Simulation summary

compound	space group	system	measured	theory	remark	result
(100) La3InO6 surface	No. 36	outermost layer a half layer of O, subsurface La, a half layer of O and LaInO2, from the bulk band edges	-	HSE06	-	electron affinity (EA) 2.09 eV
CaAg2O4	I41/a	Y on Ca's site	-	r²SCAN with HSE06 band edges	further charges may be stable	N_unpaired (q = +1) 0.00; N_unpaired (q = 0) 1
bixbyite Sc2O3	-	C_i migration, q = -2	-	r2SCAN	-	migration barrier for 3D diffusion 1.96 eV
Ba2(BO3)Br	No. 164	V_O center	-	HSE06	further charges may be stable	(+2/+1) defect level above the top of the valence band 2.80 eV; (+2/+1) defect level below the bottom of the conduction band 2.09 eV; (+1/0) defect level above the top of the valence band 3.25 eV; (+1/0) defect level below the bottom of the conduction band 1.64 eV
(331) pyrochlore Nd2Pt2O7 surface	-	outermost layer O, subsurface O and Nd3PtO4 and, on the other side, outermost layer 2 O, subsurface O	-	r2SCAN	-	average surface energy 1.52 J/m2; mean direction-averaged surface stress (tensile positive) 1.2 N/m
(041) Ta2NiS5 surface	No. 63	outermost layer S (out of 3 S), subsurface S (out of TaS), a half layer of Ta, Ni, S, Ta (out of TaS), 3 S, 2 S (out of 3 S) and TaS	-	r²SCAN+rVV10	-	change in distance of the outermost S atoms from the slab midplane on relaxation -0.26 Å
BS2	No. 14	P_S center, site 4e at 0.39 0.74 0.78	-	HSE06	-	(+1/0) defect level above the top of the valence band 0.50 eV; (+1/0) defect level below the bottom of the conduction band 2.77 eV; (0/-1) defect level above the top of the valence band 2.07 eV; (0/-1) defect level below the bottom of the conduction band 1.20 eV
(001) orthorhombic GeSe surface	-	outermost layer Ge, subsurface Se, from the bulk band edges	GeSe (Pnma): electron affinity = 4.27 eV (ionisation energy less the band gap)	r²SCAN+rVV10	-	electron affinity (EA) 3.73 eV